Simulation summary

[r2SCAN meta-GGA] nickel [Pm3̄n, no. 223]: cell volume per atom = 10.7 Å^3/atom; vs measured: Ni (Fm-3m): volume 10.94 Å³/atom (293 K, diffraction)
[r2SCAN meta-GGA] MnGeF₆ [P1̄, no. 2]: enthalpy of formation = -2.79 eV atom⁻¹
[HSE06 hybrid DFT] 8H-silicon carbide: m_e* = 0.37 mₑ; vs measured: SiC (phase not stated): electron mass 0.6 m_e
[DFT (PBEsol)] Ba₃FeSn₂O₉ [P3̄m1, no. 164], +0.8% uniaxial strain along [11-20]: magnetization M = 0.27 μB/atom
[DFT-LDA] MnRu5Al4 [P4/mmm] (remark: doubtful: it includes the strain energy of another functional's geometry): enthalpy of formation = -0.48 eV atom⁻¹
[DFT-LDA] K₂CdH₄ [I4/mmm, no. 139] (remark: doubtful): orientationally averaged effective hole mass (harmonic average) = 0.314 mₑ
[DFT (PBEsol)] CoPdNi₄ [C2/m, no. 12], +3% uniaxial strain along [100]: magnetization M = 0.78 μB/atom
[SCAN+rVV10] GeAs4STe6 [P-3m1], +0.5% biaxial strain in the (0001) plane: cell volume per atom = 26.5 Å^3/atom
[r2SCAN meta-GGA] Rh₃ReAs₄ [Pm, no. 6]: Debye temperature from elastic constants = 339.5 K
[r2SCAN meta-GGA] TaV2C2 [Cmc21]: average DOS within approximately ±0.2 eV of the Fermi level = 0.422 states/eV per atom
[DFT (PBEsol)] Pb₂CdS₃ [Immm, no. 71]: cell volume per atom = 23.6 Å^3/atom
[PET-OMAD-S+D3(BJ) (machine-learned potential)] OCl2 [I41/amd], at 0.5 GPa: cell volume per atom = 18.5 Å^3/atom
[r2SCAN meta-GGA] BeGa2Te4 [I-4], +2% biaxial strain in the (001) plane, other dimensions held: computed E_g^dir = 1.463 eV
[MS0] CoPt7Si2 [I4/mmm]: magnetization M = 0.26 μB/atom
[DFT (PBEsol)] Zr2TiWSi4 [Pm]: average DOS within approximately ±0.2 eV of the Fermi level = 0.535 states/eV per atom
[MACE-MPA-0 (machine-learned potential)] ZnInAlSeTe₃ [P1, no. 1]: bulk modulus B = 33 GPa
[TM] NiAgPd2In2 [P3m1], -1% biaxial strain in the (11-20) plane: average DOS within approximately ±0.2 eV of the Fermi level = 0.446 states/eV per atom
[HSE06 hybrid DFT] NaSnSb [P6₃mc, no. 186]: computed E_g^dir = 0.638 eV
[DFT (PBEsol)] MgY₂ [I4/mmm, no. 139], on the lattice of MgLa2: elastic stiffness coefficient c13 = 22.35 GPa, elastic stiffness coefficient c33 = 40.56 GPa, elastic stiffness coefficient c44 = 31.49 GPa, Poisson's ratio (Hill) = 0.215, longitudinal sound velocity v_l (polycrystalline) = 3.943 km s⁻¹, polycrystalline shear wave velocity = 2.375 km s⁻¹
[DFT (PBEsol)] MgZr₂Pt₉ [P4/mmm, no. 123]: theoretical density = 17.40 g/cm^3, average distance from each atom to its closest neighbor = 2.787 Å, lattice parameter a = 3.976 Å, unit cell dimension c = 11.85 Å, Zr-site bond length averaged over the 12 nearest neighbours = 2.812 Å
[MACE-MPA-0 (machine-learned potential)] PbMnWO₆ [P312, no. 149], on the lattice of BaMnWO6: Hill shear modulus = 31.37 GPa, aggregate Young's modulus Y (VRH) = 80.95 GPa, elastic stiffness coefficient c11 = 162.1 GPa, elastic stiffness coefficient c12 = 61.38 GPa, elastic stiffness coefficient c13 = 20.86 GPa, elastic stiffness coefficient c33 = 88.82 GPa
[r²SCAN-L] RbB₃S₅ [P1, no. 1] (remark: doubtful): orientationally averaged effective hole mass (harmonic average) = 3.095 mₑ
[PET-MAD-S 1.6 (machine-learned potential)] Fr₄MgP₂ [R3̄m, no. 166]: cell volume per atom = 46.9 Å^3/atom
[HSE06 hybrid DFT] alpha′-Ag₃In, +3.6% uniaxial strain along [111], other dimensions held: computed band gap E_g = 0.00 eV
[LAK] MnNF [Pmn2₁, no. 31], at 8 GPa: magnetization M = 0.00 μB/atom
[r2SCAN meta-GGA] Chevrel-phase Mo₃Te₄, +1.6% biaxial strain in the (11-20) plane: unit cell dimension c = 12.09 Å, theoretical density = 7.051 g/cm^3, average distance from each atom to its closest neighbor = 2.716 Å, minimum distance from Te to its nearest neighbors = 2.735 Å, longest Te–neighbour distance in the first coordination sphere = 2.928 Å, out-of-plane strain ε_⊥ for the (112̄0) orientation = -1.574 %; vs measured: unstrained Mo3Te4 (trigonal Chevrel phase, R-3): a = 10.179, c = 11.674 Å (hexagonal setting, diffraction)
[r2SCAN meta-GGA] zirconium dioxide, freestanding sheet: average distance from each atom to its closest neighbor = 2.115 Å, thickness d from the bottommost to the topmost atom = 1.910 Å, lattice parameter a = 3.270 Å, O-site bond length averaged over the 3 nearest neighbours = 2.115 Å
[HSE06 hybrid DFT] hexagonal tungsten disilicide, +0.8% uniaxial strain along [1-100]: computed E_g^dir = 1.117 eV
[HSE06 hybrid DFT] Cu₄AgAl [C2/m, no. 12]: cell volume per atom = 13.4 Å^3/atom
[PBEsol+DMFT] potassium manganese fluoride [I4/mcm, no. 140], -3% uniaxial strain along [001] (remark: not the ground state): maximum long-time d-shell magnetic moment in the paramagnetic phase = 4.908 Bohr magnetons, max. instantaneous d moment = 4.917 Bohr magnetons
[DFT-LDA] HfNi₂Sb [Fm3̄m, no. 225]: cell volume per atom = 14.6 Å^3/atom
[r2SCAN meta-GGA] Y₆Ga₂O [Fm3̄m, no. 225]: enthalpy of formation = -0.95 eV atom⁻¹